| formula | space group | case | expt. | method | remark | result |
|---|---|---|---|---|---|---|
| YInN2 | I-42d | - | - | HSE06 hybrid DFT | - | computed band gap 2.4 eV |
| ordered NaSn0.5Ge0.5Cl3 | R3 | - | - | PET-MAD-S 1.6 (machine-learned potential) | - | transverse speed of sound in a polycrystal 1.251 km/s; elastic Debye temperature 132.8 K |
| HgZn2Te3 | P3m1 | - | - | PET-OMAD-S (machine-learned potential) | - | elastic constant C44 15.56 GPa; Poisson's ratio (Hill average) 0.330; longitudinal speed of sound in a polycrystal 3.246 km/s; transverse speed of sound in a polycrystal 1.634 km/s; elastic Debye temperature 175.3 K |
| Al5Ge3 | P1 | at the lattice parameters of Si5Ge3 | - | GGA-PBEsol | without LO-TO splitting | highest zone-center phonon frequency 251 cm-1 |
| ordered Mg0.4Zn0.6Se0.8Te0.2 | R3m | - | - | PET-MAD-S 1.6 (machine-learned potential) | - | volume 25 Å³/atom |
| BaSr2NiSi2O8 | P-3m1 | - | - | rigid-ion Morse (force field) | - | shear modulus (Hill average) 49.53 GPa; Young's modulus (Hill average) 126.1 GPa; elastic constant C11 161.0 GPa; elastic constant C12 67.72 GPa; elastic constant C13 37.39 GPa; elastic constant C33 228.6 GPa |
| GaB3As3Sb | P3m1 | - | - | optB88-vdW | - | elastic constant C44 60.95 GPa; Poisson's ratio (Hill average) 0.179; Vickers hardness (empirical estimate) 11.24 GPa; longitudinal speed of sound in a polycrystal 6.004 km/s; transverse speed of sound in a polycrystal 3.753 km/s; elastic Debye temperature 473.0 K |
| Sr2TeI2 | P-3m1 | - | - | rVV10 | - | formation energy -1.9 eV/atom |
| RbZnBi | P-6m2 | - | - | PET-OMat-S (machine-learned potential) | - | bulk modulus 18 GPa |
| Ti2CN | Pmmn | - | - | PET-MAD-S 1.6 (machine-learned potential) | - | volume 10 Å³/atom |
| Mg6CuZn | I4/mmm | - | - | PET-OMat-S (machine-learned potential) | - | lowest optical phonon at the zone centre (negative if imaginary) 57.44 cm⁻¹ |
| Ti3C2Al | P63/mmc | - | density = 4.25 g/cm³ (hexagonal), a = 3.075, c = 18.567 Å (312 MAX phase, hexagonal, 300 K, powder XRD) | r2SCAN meta-GGA | - | density 4.252 g/cm³; mean distance to the nearest neighbour 2.230 Å; lattice constant a 3.069 Å; lattice constant c 18.63 Å; mean distance from the Al site to its 12 nearest neighbours 2.983 Å |
| Ag2TlGaO4 | P-3m1 | - | - | WC | - | density of states within about 0.2 eV of the Fermi level 0.213 states/eV per atom |
| PdCdF6 | R-3 | - | - | r2SCAN meta-GGA | - | lowest optical phonon at the zone centre (negative if imaginary) 122.0 cm⁻¹ |
| ordered LiHgP0.5Sb0.5 | R3m | - | - | GGA-PBEsol | - | volume 21 Å³/atom |
| NaSbSSe | R3m | - | - | PET-OMAD-S (machine-learned potential) | - | elastic constant C44 10.98 GPa; Poisson's ratio (Hill average) 0.307; longitudinal speed of sound in a polycrystal 3.760 km/s; transverse speed of sound in a polycrystal 1.985 km/s; elastic Debye temperature 228.1 K |